First-principles data

Task: estimate the r2SCAN+D3(BJ) result for Sb3AsO2S4 in Cm.
Answer: mean electron mass 0.33 m_e

Q: What does SCAN give for HfAg3S4 in P-43m?
A: The theoretical band gap is 0.0 eV.

Q: What does GGA-PBEsol give for copper germanium telluride (Cu2GeTe3) in Imm2, no. 44?
A: The volume is 26 Å³/atom.

Task: estimate the r2SCAN meta-GGA result for ScCo2Sn in Fm-3m, no. 225 (under 15 GPa pressure).
Answer: net moment 0.3 μB/atom
Measurements on ScCo2Sn (Fm-3m) at ambient pressure find a saturation moment per atom of 0.255 μB (at 4.2 or 5 K).

Task: estimate the PET-MAD-S 1.6+D3(BJ) (machine-learned potential) result for LaSc2H3At6 in Cm, no. 8 (lattice parameters set to LaSc2F3At6 values) (remark: without LO-TO splitting).
Answer: top optical phonon 967 cm-1

Q: What does DFT-LDA give for CsCl-type RhY (remark: doubtful)?
A: The density of states within about 0.2 eV of the Fermi level is 0.351 states/eV per atom and the mean Fermi velocity is 3.752 10⁵ m/s.

Q: What does GGA-PBEsol give for SrGaTlS4 in P4/nbm?
A: The lowest optical phonon at the zone centre (negative if imaginary) is 42.10 cm⁻¹, the mean electronic relative permittivity is 6.979, the long-wavelength refractive index (mean over directions) is 2.642 and the birefringence (extraordinary less ordinary index) is 0.505.

Task: estimate the rVV10 result for YTeH in C2/m, no. 12 (remark: doubtful).
Answer: hole mass (harmonic mean over directions) 0.735 m_e

Q: What does vdW-DF3-opt1 give for ScNbO4 in F-43m (on the lattice of AlNbO4) (remark: without LO-TO splitting)?
A: The top optical phonon is 1214 cm-1.

Q: What does GGA-PBEsol give for BeZn4S4Se in R3m, no. 160?
A: The theoretical smallest direct gap is 1.797 eV.

Task: estimate the GGA-PBEsol result for antiperovskite tetracobalt nitride (+2% axial strain along [111] at fixed cross-section) (remark: without LO-TO splitting).
Answer: top optical phonon 632 cm-1

Q: What does r2SCAN+rVV10 give for NaNCO in R3m, no. 160 (under 2.5 GPa pressure)?
A: The volume is 13 Å³/atom.
Measurements on NaNCO (R3m) at ambient pressure find a volume of 13.93 Å³/atom (diffraction).

Task: estimate the GGA-PBEsol result for Ga6N2P3As in P3m1 (+3% biaxial strain in the (0001) plane).
Answer: lowest optical phonon at the zone centre (negative if imaginary) 43.54 cm⁻¹

Task: estimate the r2SCAN meta-GGA result for Sc2AgCu in Cmcm, no. 63.
Answer: electron-phonon coupling constant λ 0.452 and electrons' mean free path at 300 K 4.295 nm

Task: estimate the HISS result for CsRb3K2As2 in P3m1 (at 1 GPa).
Answer: theoretical smallest direct gap 1.009 eV

Task: estimate the MACE-MPA-0 (machine-learned potential) result for AgAlS2 in P42/m.
Answer: volume 30 Å³/atom
Measurements on AgAlS2 (P3m1) find a volume of 18.14 Å³/atom (diffraction).